Computed values

Crystal  Space group  System  Theory  Remark  Result  experiment
Y6Zn4GaSn  C2/m  -  PET-OMAD-S (machine-learned potential)  -  Voigt–Reuss–Hill shear modulus 31.58 GPa; aggregate Young's modulus Y (VRH) 81.07 GPa; ν_H 0.283; polycrystalline longitudinal elastic wave velocity v_l 4.153 km/s; isotropic aggregate V_S 2.283 km/s; Debye temperature from elastic wave velocities 268.5 K  -
BaAlSnH  P3m1  -  GGA-PBEsol  -  ΔE_f -0.56 eV per atom  -
LiHfIrPb  F-43m  -  r²SCAN  doubtful  directional harmonic mean hole mass ⟨1/m_h*⟩⁻¹ 0.573 m₀  -
ScZrO  P4/nmm  -  r²SCAN+rVV10  -  ΔE_f -2.15 eV per atom  -
Rh4As4SO3  Cm  -  MACE-MPA-0 (machine-learned potential)  -  bulk modulus 96 GPa  -
LaSi2TaO8  I-4m2  -  HSE  -  theoretical VBM–CBM gap 4.60 eV  -
Nb5VC6  P-3m1  -  r²SCAN-L  doubtful: it includes the strain energy of another functional's geometry  ΔE_f -0.62 eV per atom  -
AgRhSe2  R3m  -  r²SCAN  -  ΔE_f -0.30 eV per atom  -
CdIn4P4S  R3m  -  PET-OMAD-S (machine-learned potential)  -  mean atomic volume 25.3 Å³ per atom  -
GeBi4Te7  P-3m1  -1.6% uniaxial deformation along [11-20]  GW (G0W0 from PBEsol)  -  theoretical lowest direct bandgap 0.815 eV  unstrained GeBi4Te7 (P-3m1): band gap = 0.21 eV (powder, temperature dependence of resistivity in the intrinsic region)
B4 zinc monoxide  -  uniaxially strained by +2% along [11-20], zero transverse strain  HISS  -  theoretical VBM–CBM gap 3.41 eV  unstrained ZnO (P63mc): band gap = 3.4 eV (0 K)
InGaB3N5  Cm  -  HSE  -  theoretical lowest direct bandgap 3.575 eV; directional harmonic mean hole mass ⟨1/m_h*⟩⁻¹ 0.840 m₀  -
CsAgLi2Sn2S4  Cm  on the lattice of CsKLi2Sn2S4  HSE  -  theoretical lowest direct bandgap 2.083 eV  -
Hg6S5Se  C222  -  r²SCAN  -  mean atomic volume 26.6 Å³ per atom  -
Rb2AcLaSe4  P2/m  same cell size and shape as K2AcLaSe4  HSE  -  theoretical VBM–CBM gap 3.11 eV  -
Sc3N2  P-3m1  +0.5% isotropic strain within the (0001) plane  HSE  -  N(E) within ~0.2 eV of E_F 0.261 states/eV per atom; E_strained − E_unstrained 0.840 meV/atom; mean in-plane normal stress in the tension-positive convention 1.871 GPa  -
InAlP2  P3m1  -0.75% uniaxial deformation along [0001]  PET-OMat-S+D3(BJ) (machine-learned potential)  -  mean atomic volume 22.7 Å³ per atom  -
Rb3K3TeS2Se3  R3  -  PET-OMat-S (machine-learned potential)  -  mean atomic volume 38.4 Å³ per atom  -
3R-silver indium oxide  -  -1% uniaxial deformation along [11-20]  WC  -  lowest q = 0 optical phonon frequency ν_opt (minus sign if imaginary) 73.04 1/cm  -
MgCdMo2N4  P-3m1  -  GGA-PBEsol  -  N(E) within ~0.2 eV of E_F 0.091 states/eV per atom  -
ScSbTi4O11  Cm  -  GGA-PBEsol  -  mean atomic volume 11.9 Å³ per atom  -
VMo2AlC2  P63/mmc  -  LAK  doubtful: it includes the strain energy of another functional's geometry  ΔE_f -0.29 eV per atom  -
Nb2CuSn  P4/mmm  -  DFT-LDA  -  mean atomic volume 16.3 Å³ per atom  -
Ru2Co3Ag  P4/mmm  -  HSE  doubtful: it relaxed to a cell whose proportions differ from the given one's by over 8%  ΔE_f 0.07 eV per atom  -